compound & space group & system & method & remark & highest-frequency Γ mode without LO–TO splitting [cm^-1] & observed \\
\hline
Al4AsP3 & R-3m, rhombohedral & - & GFN1-xTB (tight binding) & without LO-TO splitting & 274 & - \\
GaIrMo4Nb2 & Pm, monoclinic & - & GGA-PBEsol & without LO-TO splitting & 296 & - \\
Al2As5B2In & R3m, rhombohedral & +2.25% shear strain between [11-20] and [0001] & r²SCAN & without LO-TO splitting & 621 & - \\
AlMgNi2 & P4/mmm, tetragonal & - & HISS & without LO-TO splitting & 329 & - \\
CsIr3Rb2Te6 & Cm, monoclinic & - & GGA-PBEsol & without LO-TO splitting & 181 & - \\
Ge2N4Sn & Imma, orthorhombic & - & r²SCAN & without LO-TO splitting & 802 & - \\
Ga3InSTe3 & P3m1, trigonal & +1% biaxial strain in the (0001) plane & PET-OMAD-S+D3(BJ) (machine-learned potential) & without LO-TO splitting & 287 & - \\
AgOSY & R-3m, rhombohedral & on the lattice of YAgOSe & HSE & without LO-TO splitting & 489 & - \\
alpha-cristobalite O2Si & - & - & r²SCAN & without LO-TO splitting & 1199 & highest zone-centre phonon 1196 cm⁻¹ (powder, infrared spectroscopy) \\
As2GeSb & Cm, monoclinic & - & r²SCAN & without LO-TO splitting & 220 & - \\
CaNi2O7Sn2 & I4/mmm, tetragonal & - & HSE & not the ground state; without LO-TO splitting & 861 & - \\
Pt6InGe & I-42m & - & MACE-MPA-0 (machine-learned potential) & without LO-TO splitting & 196 & - \\
BaGe6Ir2Sr & Amm2, orthorhombic & - & MACE-MPA-0 (machine-learned potential) & without LO-TO splitting & 222 & - \\
15R-CSi & R3m, rhombohedral & +0.8% uniaxial strain along [11-20] & r²SCAN & without LO-TO splitting & 942 & unstrained CSi (15R, R3m): highest zone-centre phonon 965 cm⁻¹ (Raman) \\
AgO2Sr & P4/mmm, tetragonal & - & r²SCAN & without LO-TO splitting & 561 & - \\
CuSnCl6 & R-3 & - & GGA-PBEsol & without LO-TO splitting & 284 & - \\